vdW-DF-C09 run on 2H-BaNiO3 (P63/mmc) finished: V/N = 13 Å³/atom; vs lab value: volume = 13.20 Å³/atom (diffraction)
PBEsol run on Ca2AuNi2 (Immm, #71) finished: V/N = 19 Å³/atom
r²SCAN+D3(BJ) run on LaHBr2 (R3m, #160) finished: V/N = 26 Å³/atom
PET-OMat-S (machine-learned potential) run on InAl3BSb5 (R3m) finished: V/N = 29 Å³/atom
HISS run on Mg2CdSn2Te5 (R3m, #160) finished: V/N = 38 Å³/atom
HSE06 run on α-WP2, uniaxial strain ε = +3% along [100] finished: V/N = 15 Å³/atom; vs lab value: unstrained WP2 (C2/m): volume = 14.60 Å³/atom (diffraction)
PBEsol run on SnSi7 (P-43m, #215) finished: V/N = 22 Å³/atom
LDA run on Si2CSn (Fmm2, #42) finished: V/N = 18 Å³/atom
PET-MAD-S 1.6 (machine-learned potential) run on LaCuO2 (P63/mmc, #194), (0001) biaxial strain, ε = +0.5% finished: V/N = 18 Å³/atom; vs lab value: unstrained LaCuO2 (R-3m): volume = 18.10 Å³/atom (diffraction)
vdW-DF-cx run on CaMgSe2 (P4/mmm, #123) finished: V/N = 24 Å³/atom
SevenNet-0+D3(BJ) (machine-learned potential) run on K2SrSnS4 (I-42m), -1.5% biaxial strain in the (001) plane finished: V/N = 25 Å³/atom
PBE0-1/3 run on C-type Lu2Si2O7, at a pressure of 8 GPa finished: V/N = 12 Å³/atom; vs lab value: Lu2Si2O7 (C2/m) at ambient pressure: volume = 12.51 Å³/atom (293 K, diffraction)